Computed values

According to DFT-r2SCAN, Ag2Au2In (C2/c, no. 15) has a shear modulus of 22 GPa and a Young's modulus of 62 GPa.

According to r2SCAN+rVV10, Th5Ge4Te (Immm, no. 71) has a mass density of 9.12 g/cm³, a decomposition energy (negative if stable) of 14 meV atom⁻¹, a cohesive energy of the solid of 6.06 eV atom⁻¹ and a N(EF) of 0.41 per eV per atom.

When Na2SO4 (Fddd) is measured, the volume is 12.67 Å³/atom (diffraction). According to DFT-r2SCAN, thenardite (Na2SO4) (Fddd) has a volume per atom of 12.4 Å³ per atom.

As measured, GeTe (amorphous) has an optical gap of 0.52 eV (298 K, photon energy where absorption coefficient is 100 cm-1). According to DFT-HSE06, germanium(II) telluride (Cmcm, no. 63) has a calculated electronic band gap of 0.00 eV.

According to derived from AMSET without the carriers' screening of phonons (r2SCAN's bands fitted to HSE06's, with spin-orbit coupling), and from the phonons' Boltzmann equation (r2SCAN), SrTiN2 (P4/nmm) has a p-type zT_max at 900 K with κ_lat extrapolated from 300 K of 0.497.

According to DFT-HSE06, cesium tetraperoxotantalate(V) (I-42m, no. 121) has a calculated min. direct gap of 5.58 eV.

At the HSE06 with spin-orbit coupling level, LaHBr2 (P6_3/mmc, no. 194) shows an Eg,dir − Eg (HSE06+SOC) of 0.00 eV and a SOC-induced band gap narrowing (HSE06) of 0.02 eV.

At the DFT-r2SCAN level, Ni5BeB2 (I4/mcm, no. 140) shows an enthalpy of formation of -0.28 eV atom⁻¹.

According to DFT-r2SCAN, the Nb7Mo2 (130) surface (Immm, no. 71) has a surface formation energy of 2.63 J/m2.

At the DFT-r2SCAN level, Zr3SnO8 (P-43m, no. 215) shows an electronic part of the relative permittivity at the r²SCAN level of 5.00.

At the DFT-HSE06 level, spinel AgIn5S8 shows an enthalpy of formation of -0.65 eV atom⁻¹.

According to r2SCAN+rVV10, the (001) surface of Ag2MgSiS4 (I-42m) has a surface formation energy of 0.53 J/m2.

In experiments on LiInSe2 (Pna21), the band gap is 2.86 eV. At the DFT-r2SCAN level, chalcopyrite LISe shows a calculated min. direct gap of 2.12 eV.

At the DFT-r2SCAN level, Y9AlGe3S21 (R3) shows an enthalpy of formation of -1.80 eV atom⁻¹.

According to DFT-r2SCAN, CoAl4 (Cmmm, no. 65) has a mass density of 3.71 g/cm³, a decomposition energy (negative if stable) of 72 meV atom⁻¹, a cohesive energy of the solid of 4.05 eV atom⁻¹ and a N(EF) of 0.20 per eV per atom.

According to DFT-r2SCAN, the FeSi-type ZrSb (100) surface has a surface formation energy of 1.08 J/m2.

According to DFT-r2SCAN, wolframite-type indium orthovanadate (P2/c, no. 13) has an electronic part of the relative permittivity (εel) of 6.14, a lowest optic-mode frequency ω_opt,min of 93 1/cm, a highest zone-centre vibrational frequency including the LO shift of 864 1/cm, a maximum principal refractive index n_max of 2.56 and a maximum principal value of the vanadium Born effective charge tensor of 6.72 e.

According to a photodiode's simulation (drift-diffusion, with HSE06's gap and AMSET on r2SCAN's bands), LiLa(CN2)2 (P2_1/m, no. 11) has a photodetector bandwidth of 0.71 GHz, a bandwidth-efficiency product of 0.71 GHz, a saturation photocurrent density of 51.19 A/cm² and a photodiode quantum efficiency (QE) at 193 nm of 100 %.

According to DFT-r2SCAN, SmFeAl4 (Pmma, no. 51) (remark: 4f moments left out) has a magnetic moment per atom of 0.00 μ_B/atom.

In experiments on MnMoO4 (C2/m), the volume is 14.23 Å³/atom (diffraction). At the r2SCAN+U level, alpha-manganese(II) molybdate shows a volume per atom of 14.4 Å³ per atom.

At the DFT-r2SCAN level, the Pt6AuZn5 (123) surface (Immm, no. 71) shows a work function of 5.05 eV.

At the r2SCAN+rVV10 level, the (114) surface of BeGeAs2 (I-42d) (remark: may be polar) shows a surface formation energy of 1.18 J/m2.

At the r2SCAN+rVV10 level, Li2MgF4 (P4_122, no. 91) shows an enthalpy of formation of -3.47 eV atom⁻¹.

According to linear response in PBEsol, ScTi4N5 (Immm, no. 71) has a λep of 0.59.

According to DFT-r2SCAN, CaAl2As2 (R-3m, no. 166) has a volume per atom of 23.3 Å³ per atom.

At the DFT-r2SCAN level, CsGdZnO3 (Cmcm) shows a mass density of 6.01 g/cm³, a decomposition energy (negative if stable) of 22 meV atom⁻¹ and a cohesive energy of the solid of 4.85 eV atom⁻¹.

According to DFT-HSE06, Ho2TeSe2 (Fddd, no. 70) (remark: 4f moments left out) has a magnetic moment per atom of 0.00 μ_B/atom.

At the r2SCAN+rVV10 level, the plumbous oxide (010) surface (Cmcm, no. 63) shows a surface formation energy of 0.16 J/m2.

At the DFT-r2SCAN level, SrNi6Ge4 (P-6m2) shows a shear modulus of 56 GPa and a Young's modulus of 149 GPa.

Experiment gives WS2 (P63/mmc) a thermal conductivity of 124 W/(m K) (in the basal plane, 295 K). At the r2SCAN+rVV10 level, 2H-tungsten(IV) sulfide shows an aa component of the lattice thermal conductivity tensor at 300 K (BTE with r2SCAN force constants) of 201.44 W m-1 K-1, a BTE-calculated b-direction phonon thermal conductivity κph at 300 K in r2SCAN of 201.44 W m-1 K-1, a thermal-conductivity-weighted median phonon mean free path at 300 K from r2SCAN BTE calculations of 373.0 nm, a Tr(κL)/3 of the isotopically pure material at 300 K (BTE, r2SCAN functional) of 185.30 W m-1 K-1, a four-phonon scattering fraction for heat-carrying modes at 300 K from the Boltzmann transport equation with r2SCAN of 4.6 % and a largest eigenvalue of κ_lat (r2SCAN, phonon BTE, T = 300 K) of 201.44 W m-1 K-1.

According to DFT-r2SCAN, the A15 V3Ge (100) surface (Pm-3n, no. 223) has a work function of 3.83 eV.

According to DFT-HSE06, Ca6SnO8 (Fm-3m, no. 225) has a calculated min. direct gap of 4.95 eV and a calculated electronic band gap Eg with SOC included of 4.94 eV.